Simulation summary

PBEsol run on 21H-SiC (remark: without LO-TO splitting) finished: ω_max(Γ) = 950 1/cm [lab value: SiC (3C (zinc blende), F-43m): highest zone-centre phonon = 797.5 cm⁻¹ (292 K, FTIR reflectance)]
PET-MAD-S 1.6 (machine-learned potential) run on InAlB2P4 in P3m1 (remark: without LO-TO splitting) finished: ω_max(Γ) = 729 1/cm
PET-OMat-S (machine-learned potential) run on SrMgCdSi2 in P42/mmc (remark: without LO-TO splitting) finished: ω_max(Γ) = 385 1/cm
LDA+U run on fluorite-type AmO₂ (remark: doubtful; without LO-TO splitting) finished: ω_max(Γ) = 460 1/cm